First-principles data

When Ca4ZnSe5 (R-3m) is calculated with MACE-MPA-0 (machine-learned potential), the mean atomic volume is 25 Å³ per atom.

We ran LDA on breithauptite (nickel antimonide) and found that its mean atomic volume is 17 Å³ per atom. In the lab, it shows a volume of 17.22 Å³/atom (diffraction).

When ordered Mg0.5Cd0.5Te (Pm) is calculated with BLYP, the mean atomic volume is 39 Å³ per atom.

We ran r2SCAN on AlB3As4 (R3m) (using the AlB3P4 cell parameters) (remark: without LO-TO splitting) and found that its highest phonon wavenumber at q = 0 (without LO–TO splitting) is 788 cm^-1.

When ordered Sc0.5In0.5N (R3m) (-0.75% strain applied along the [0001] axis) is calculated with vdW-DF-cx, the mean atomic volume is 15 Å³ per atom.

When LaBi2O4Br (P4/mmm) (using the YBi2O4Br cell parameters) is calculated with rMS-RPBEl, the calculated minimum direct band gap is 1.986 eV.

When ReB2-type RuB2 (P63/mmc) (+2% uniaxial strain along [0001], other dimensions held) is calculated with LDA (remark: doubtful), the density of states N(E) averaged over approximately EF ± 0.2 eV is 0.359 states/eV per atom.

When CoPt3 (I4/mmm) is calculated with PET-OMat-S (machine-learned potential), the C44 is 93.39 GPa, the VRH Poisson's ratio is 0.344, the polycrystalline P-wave velocity is 4.130 km s⁻¹, the speed of sound (shear waves, polycrystal) is 2.013 km s⁻¹ and the Debye temperature from elastic constants is 275.2 K.

We ran BEEF-vdW on TaNb2Ag6In3 (Cmmm) and found that its density of states N(E) averaged over approximately EF ± 0.4 eV is 0.646 states/eV per atom.

When PbMnBr2I2 (C2/m) (using the PbCdBr2I2 cell parameters) is calculated with LDA+U, the maximum site-projected spin moment is 4.543 μB.

When GeSi5 (C2/m) is calculated with GFN1-xTB (tight binding), the mean atomic volume is 22 Å³ per atom.

We ran HLE17 on Sc2InAlN4 (R-3m) and found that its effective mass of electrons is 0.63 m0.

When Ga4N3As (P3m1) ((10-10) in-plane biaxial strain of +1.5%) is calculated with GFN1-xTB (tight binding), the mean atomic volume is 16 Å³ per atom.

We ran sX-LDA on stannite Cu2CdSiTe4 (I-42m) (-2% uniaxial strain along [100]) and found that its calculated bandgap is 1.3 eV.

We ran PBEsol on CaMnF6 (R-3) (-4.5% uniaxial deformation along [0001], cell otherwise fixed) and found that its calculated bandgap is 2.4 eV.

When La2Pb2S3OCl2 (Pm) is calculated with r2SCAN, the formation energy from the elements is -2.0 eV per atom.

When Sr2SnI6 (C2/m) ((001) in-plane biaxial strain of +3%) is calculated with r2SCAN+D3(BJ), the longest I bond length in the first coordination shell is 3.303 Å and the out-of-plane strain normal to (001) is -2.176 %.

We ran PET-MAD-S 1.6 (machine-learned potential) on wurtzite ZnSe (P63mc) (+3% uniaxial strain along [1-100], other dimensions held) and found that its E_strained − E_unstrained is 6.218 meV per atom and its stress along the uniaxial loading direction (positive for tension) is 2.863 GPa.

We ran MACE-MPA-0 (machine-learned potential) on Ca3AuAl3Si2 (P-62m) and found that its C44 is 56.59 GPa, its VRH Poisson's ratio is 0.245, its polycrystalline P-wave velocity is 5.702 km s⁻¹, its speed of sound (shear waves, polycrystal) is 3.315 km s⁻¹ and its Debye temperature from elastic constants is 401.7 K.

When CaYS2 (P63/mmc) is calculated with PBEsol, the mean atomic volume is 21 Å³ per atom.

When HfNbC (Pmn21) is calculated with PBEsol+DMFT, the long-time d-shell moment in the paramagnet (maximum over sites) is 0.060 μB, the maximum equal-time d-shell moment is 1.701 μB and the mass enhancement m*/m is 1.064.

When MgAg6Al (P-6m2) is calculated with HISS, the density of states N(E) averaged over approximately EF ± 0.2 eV is 0.271 states/eV per atom.

When TiNiCuIn (F-43m) is calculated with PET-OMat-S (machine-learned potential), the Hill shear modulus is 43.21 GPa, the VRH Young's modulus is 116.8 GPa, the C11 is 159.5 GPa, the C12 is 117.6 GPa, the C44 is 69.86 GPa and the VRH Poisson's ratio is 0.352.

We ran WC on CdHg3S2Te2 (Amm2) (remark: doubtful: it includes the strain energy of another functional's geometry) and found that its formation energy from the elements is -0.2 eV per atom.

When NaLiSn2Br6 (R3) is calculated with PBEsol, the mh* (harmonic average over directions) is 0.803 m0, the Hill shear modulus is 5.06 GPa, the VRH Young's modulus is 13.87 GPa, the C11 is 23.37 GPa and the C12 is 16.42 GPa.

We ran r2SCAN on ordered Mg0.75Zn0.25Se (P-43m) and found that its density is 3.727 g/cm3, its nearest-neighbor distance averaged over all atoms is 2.511 Å, its unit cell dimension a is 5.871 Å and its ⟨dNN⟩ (Mg site, 4-fold coordination) is 2.564 Å.

When MgCd2HgSSe3 (Pm) is calculated with evGW0@PBEsol, the calculated bandgap is 1.3 eV.

We ran r2SCAN on V2Pt3Zn (P4/mmm) and found that its bulk resistivity at room temperature is 18 μΩ·cm.

When Rb2Pt3Te4 (Fmmm) is calculated with LDA, the effective mass of electrons is 0.41 m0.

We ran r2SCAN on BeZnSeTe (Pmm2) (+3.6% uniaxial deformation along [001], cell otherwise fixed) and found that its calculated bandgap is 1.8 eV.

When AlNb4 (C2/m) is calculated with SG4, the density of states N(E) averaged over approximately EF ± 0.2 eV is 1.024 states/eV per atom.

When LaIrSiN (P4/nmm) is calculated with HSE06, the mean atomic volume is 16 Å³ per atom.